Computed values

Task: estimate the r²SCAN result for Zr6FeCu (space group I4/mmm).
Answer: bulk modulus 106 GPa

Q: What does r2SCAN+U give for LiCoF4 (space group P2_1/c)?
A: The bulk modulus is 69 GPa.

Task: estimate the r²SCAN result for TiPo (space group P63/mmc).
Answer: bulk modulus 51 GPa

Task: estimate the r2SCAN+U result for Sr2ScWO6 (space group P-1).
Answer: bulk modulus 164 GPa

Q: What does r²SCAN give for NaZnP (space group P4/nmm)?
A: The bulk modulus is 49 GPa.

Q: What does r2SCAN+U give for murdochite-type Ni6MnO8?
A: The bulk modulus is 185 GPa.

Task: estimate the r²SCAN result for Y2Ir3Si5 (space group Ibam).
Answer: bulk modulus 176 GPa

Q: What does r2SCAN+rVV10 give for Bi2Sb3 (space group Cm)?
A: The bulk modulus is 38 GPa.

Task: estimate the r2SCAN+rVV10 result for C12H23NO6 (space group P1).
Answer: bulk modulus 12 GPa

Task: estimate the r²SCAN result for Sr2Ir5Ga4 (space group Fmmm).
Answer: bulk modulus 128 GPa

Task: estimate the r²SCAN result for CaNbB4 (space group P6/mmm).
Answer: bulk modulus 193 GPa

Task: estimate the r²SCAN result for ScGa2 (space group Cmmm).
Answer: bulk modulus 82 GPa

Q: What does r²SCAN give for Nb3Mo4 (space group I4/mmm)?
A: The bulk modulus is 231 GPa.

Q: What does r²SCAN give for AuCrSnSe3 (space group Cmcm)?
A: The bulk modulus is 53 GPa.

As measured, CaSiO3 (C2/c) has a bulk modulus of 86 GPa (single crystal, single-crystal X-ray diffraction in a diamond-anvil cell to 9.94 GPa).
Task: estimate the r²SCAN result for calcium metasilicate (space group C2/c).
Answer: bulk modulus 80 GPa

Task: estimate the r²SCAN result for Ta2MoZn (space group P4/mmm).
Answer: bulk modulus 200 GPa